DFT results

## BiSiTe3 in R-3
HSE06 results
theoretical band gap: 1.24 eV
experiment: band gap 0.25 eV (infrared absorption edge)

## orthorhombic Dy₂MgTa₂WN₆ in Cmcm, No. 63
r²SCAN results
shear modulus: 187 GPa
Young's modulus: 455 GPa

## orthorhombic CsBaAsSe₄ in Pnma, No. 62, temperature: 300
Boltzmann equation in PET-MAD, on a structure that the potential relaxed and DFT didn't results
share of the lattice thermal conductivity that is tunnelling between modes at 300 K by the Boltzmann equation in a learned potential: 36.25 %
share of the heat-carrying phonons' scattering that is by four-phonon collisions at 300 K by the Boltzmann equation in a learned potential: 17.3 %
free path beyond which half of the heat is carried at 300 K by the Boltzmann equation in a learned potential: 4.3 nm
lattice thermal conductivity along a at 300 K by the Boltzmann equation in a learned potential: 0.26 W/(m K)
lattice thermal conductivity along b at 300 K by the Boltzmann equation in a learned potential: 0.51 W/(m K)
lattice thermal conductivity along c at 300 K by the Boltzmann equation in a learned potential: 0.25 W/(m K)

## monoclinic KSi₂As₃ in C2/c, No. 15, temperature: 300
Boltzmann equation in PET-MAD, on a structure that the potential relaxed and DFT didn't results
mean lattice thermal conductivity at 300 K by the Boltzmann equation in a learned potential: 1.70 W/(m K)
lattice thermal conductivity in its best direction at 300 K by the Boltzmann equation in a learned potential: 2.28 W/(m K)
lattice thermal conductivity in its worst direction at 300 K by the Boltzmann equation in a learned potential: 0.56 W/(m K)
ratio of the best direction's lattice thermal conductivity to the worst's at 300 K by the Boltzmann equation in a learned potential: 4.06
mean lattice thermal conductivity with one isotope of each element at 300 K by the Boltzmann equation in a learned potential: 1.74 W/(m K)
mean width of the phonons, as a share of their frequency, at 300 K by the Boltzmann equation in a learned potential: 1.33 %

## hexagonal Mg₂SnN in P6₃/mmc, No. 194
r²SCAN results
magnetic moment: 0.00 μB/atom

## trigonal CdI in P3̄m1, No. 164
a fit to the RPA's screening (on r²SCAN's bands) results
inverse range of the screening: 1.14 Å⁻¹

## rhombohedral CoBO₃ in R3̄c, No. 167, temperature: 300, mass of: Co, mass: 27.0
Boltzmann equation in r²SCAN, with Co's mass set to 27 results
share of the lattice thermal conductivity that is tunnelling between modes at 300 K by the Boltzmann equation in r2SCAN, with one element's mass changed: 1.00 %
share of the heat-carrying phonons' scattering that is by four-phonon collisions at 300 K by the Boltzmann equation in r2SCAN, with one element's mass changed: 3.0 %
free path beyond which half of the heat is carried at 300 K by the Boltzmann equation in r2SCAN, with one element's mass changed: 70.1 nm
lattice thermal conductivity along a at 300 K by the Boltzmann equation in r2SCAN, with one element's mass changed: 80.19 W/(m K)
lattice thermal conductivity along b at 300 K by the Boltzmann equation in r2SCAN, with one element's mass changed: 80.19 W/(m K)
lattice thermal conductivity along c at 300 K by the Boltzmann equation in r2SCAN, with one element's mass changed: 78.55 W/(m K)

## orthorhombic BiScTe₃(001) surface in Pnma, No. 62
r²SCAN+rVV10 results
ionization potential: 5.18 eV

## hexagonal Li₂IrF in P6₃/mmc, No. 194
r²SCAN+rVV10 results
magnetic moment: 0.00 μB/atom

## orthorhombic PdPt₄S₅(131) surface in Cccm, No. 66
r²SCAN results
surface energy: 1.00 J/m2

## LiMgHfB6 in P-6m2
r²SCAN results
density: 5.37 g/cm³
energy above competing phases: 83 meV/atom
cohesive energy: 5.62 eV/atom
states at Fermi level: 0.15 per eV per atom

## Ta2As in P4/nmm
r²SCAN+rVV10 results
formation energy: -0.43 eV/atom

## trirutile magnesium antimonate, temperature: 300
r²SCAN results
lattice thermal conductivity along c at 300 K by the Boltzmann equation in r2SCAN: 32.96 W/(m K)

## rhombohedral BiSbSe₃ in R3m, No. 160
r²SCAN+rVV10 results
volume: 28.2 Å³/atom

## rhombohedral Co₃CrO₆ in R3, No. 146
r²SCAN results
remark: the magnetic order is undecided
magnetic moment: 0.30 μB/atom

## triclinic CaBi₂O₄ in P1, No. 1
r²SCAN results
density: 7.19 g/cm³
energy above competing phases: 24 meV/atom
cohesive energy: 4.42 eV/atom

## TiVB4 in P6/mmm
r²SCAN results
bulk modulus: 277 GPa

## monoclinic Tm₂₆S₃₃ in Cm, No. 8
r²SCAN results
spin polarisation of the current, negative for the minority spin: 0.00 %
lowest plasma frequency of any direction: 0.47 eV
highest plasma frequency of any direction: 2.99 eV
resistivity times mean free path: 37.9 10⁻¹⁶ Ω m²
resistivity times mean free path, along the best axis: 25.2 10⁻¹⁶ Ω m²
resistivity times mean free path, along the worst axis: 659.4 10⁻¹⁶ Ω m²

## rhombohedral GaGe in R3̄m, No. 166, spin-restricted
r²SCAN results
formation energy: 0.15 eV/atom

## SmS2 in C2/m, temperature: 300, mass of: S, mass: 133.0
Boltzmann equation in r²SCAN, with S's mass set to 133 results
share of the lattice thermal conductivity that is tunnelling between modes at 300 K by the Boltzmann equation in r2SCAN, with one element's mass changed: 1.77 %
share of the heat-carrying phonons' scattering that is by four-phonon collisions at 300 K by the Boltzmann equation in r2SCAN, with one element's mass changed: 4.6 %
free path beyond which half of the heat is carried at 300 K by the Boltzmann equation in r2SCAN, with one element's mass changed: 24.3 nm
lattice thermal conductivity along a at 300 K by the Boltzmann equation in r2SCAN, with one element's mass changed: 5.26 W/(m K)
lattice thermal conductivity along b at 300 K by the Boltzmann equation in r2SCAN, with one element's mass changed: 4.19 W/(m K)
lattice thermal conductivity along c at 300 K by the Boltzmann equation in r2SCAN, with one element's mass changed: 5.24 W/(m K)

## tetragonal Li₄TeO₅ in I4/m, No. 87
HSE06 results
theoretical band gap: 4.56 eV

## monoclinic Zn₉Ga₄Te₁₁ in Pm, No. 6
r²SCAN+rVV10 results
energy above competing phases: 23 meV/atom

## LaRu2As2 in I4/mmm, (001) surface
r²SCAN results
work function: 2.19 eV

## Cu3TiO4 in P2/m
HSE06 results
highest vibration at Γ, without the longitudinal shift, in HSE06: 802 cm⁻¹
strength of the strongest infrared line in HSE06: 2623 km/mol per formula unit
strength per volume of all the infrared lines in HSE06: 77.10 km/mol per Å³
share of the strongest infrared line in the strength of all, in HSE06: 37 %
frequency of the strongest infrared line in HSE06: 263 cm⁻¹

## trigonal ordered SnSb₀.₅As₁.₅(011̄3) surface in P3̄m1, No. 164
r²SCAN+rVV10 results
work function: 4.45 eV

## tetragonal ordered AgCd₀.₇₅Zn₀.₂₅ in P4/mmm, No. 123
r²SCAN results
volume: 17.9 Å³/atom

## hexagonal Zr₂Mo₂SiC₃ in P6₃/mmc, No. 194
PBEsol results
shear modulus: 155 GPa
Young's modulus: 385 GPa

## tetragonal Sc₂MgAl₅(100) surface in P4/mmm, No. 123
r²SCAN+rVV10 results
surface energy: 1.47 J/m2

## monoclinic KTl₃Cu₄O₄ in C2, No. 5, temperature: 300, bands: hse06, carriers: holes, doping: 19
perturbation theory (r²SCAN+U) results
electronic permittivity, as AMSET was given it: 6.2

## trigonal TlSb₂O₆ in P3̄1m, No. 162
G0W0 from r²SCAN results
narrowing of the bands at the Fermi level by G0W0 from r2SCAN: -7 %
occupied bandwidth by G0W0 from r2SCAN: 2.28 eV
quasiparticle weight Z at the Fermi level by G0W0 from r2SCAN: 0.56

## tetragonal ZrTaSiBO₈ in I4̄m2, No. 119, temperature: 300
Boltzmann equation in PET-MAD, on a structure that the potential relaxed and DFT didn't results
mean lattice thermal conductivity at 300 K by the Boltzmann equation in a learned potential: 13.93 W/(m K)
lattice thermal conductivity in its best direction at 300 K by the Boltzmann equation in a learned potential: 16.08 W/(m K)
lattice thermal conductivity in its worst direction at 300 K by the Boltzmann equation in a learned potential: 12.85 W/(m K)
ratio of the best direction's lattice thermal conductivity to the worst's at 300 K by the Boltzmann equation in a learned potential: 1.25
mean lattice thermal conductivity with one isotope of each element at 300 K by the Boltzmann equation in a learned potential: 14.01 W/(m K)
mean width of the phonons, as a share of their frequency, at 300 K by the Boltzmann equation in a learned potential: 1.20 %

## cubic Sc₃MnCo₄Ru₄Al₄ in P4̄3m, No. 215
r²SCAN results
magnetic moment: 0.00 μB/atom